{"compound": "Ti3AlC2 MAX phase", "method": "PET-MAD-S 1.6 (machine-learned potential)", "volume per atom [Å³ per atom]": 13}
{"compound": "SnPbSeTe", "space_group": "P4/mmm", "system": "uniaxial strain ε = +1.5% along [001]", "method": "PET-OMAD-S (machine-learned potential)", "volume per atom [Å³ per atom]": 30}
{"compound": "Hf5S6Se2Te2", "space_group": "Cm", "system": "uniaxial strain ε = -1% along [100]", "method": "PBE+D3(BJ)", "volume per atom [Å³ per atom]": 24}
{"compound": "alpha-cristobalite AlPO4", "method": "PBE", "volume per atom [Å³ per atom]": 16, "measured": "AlPO4 (P3121): volume = 12.86 Å³/atom (diffraction)"}
{"compound": "wurtzite MgTe", "system": "ε_biax = +1% in the (0001) plane", "method": "PET-OMat-S (machine-learned potential)", "volume per atom [Å³ per atom]": 35, "measured": "unstrained MgTe (P63mc): volume = 33.00 Å³/atom (diffraction)"}
{"compound": "GeZrO3", "space_group": "P4mm", "method": "r2SCAN", "volume per atom [Å³ per atom]": 14}
{"compound": "fluorite ZrO2", "method": "PBE", "volume per atom [Å³ per atom]": 11, "measured": "volume = 10.99 Å³/atom (diffraction)"}
{"compound": "Ti3PtSi4", "space_group": "Pm", "system": "uniaxial strain ε = -1% along [001]", "method": "PBEsol", "volume per atom [Å³ per atom]": 14}
{"compound": "Cr3Si-type Mo3Sn", "method": "r2SCAN", "volume per atom [Å³ per atom]": 17}
{"compound": "tetragonal Zn3P2", "method": "PET-OMAD-S (machine-learned potential)", "volume per atom [Å³ per atom]": 18, "measured": "volume = 18.59 Å³/atom (diffraction)"}
{"compound": "CdB4Sn", "space_group": "Pmmm", "method": "r2SCAN", "volume per atom [Å³ per atom]": 12}
{"compound": "Cr3C2N", "space_group": "P-62m", "system": "+1.6% biaxial strain in the (0001) plane", "method": "PET-MAD-S 1.6 (machine-learned potential)", "volume per atom [Å³ per atom]": 8}
{"compound": "AgP2", "space_group": "P21/c", "system": "+2% biaxial strain in the (001) plane", "method": "PET-MAD-S 1.6 (machine-learned potential)", "volume per atom [Å³ per atom]": 19, "measured": "unstrained AgP2 (P21/c): volume = 18.76 Å³/atom (diffraction)"}
{"compound": "ZnCo", "space_group": "Pm-3m", "method": "LDA", "volume per atom [Å³ per atom]": 11}
{"compound": "NbP", "space_group": "I41md", "method": "PET-OMAD-S (machine-learned potential)", "volume per atom [Å³ per atom]": 16}
{"compound": "MgZnSe2", "space_group": "R3m", "system": "at 4.5 GPa", "method": "PBEsol+D3(BJ)", "volume per atom [Å³ per atom]": 22}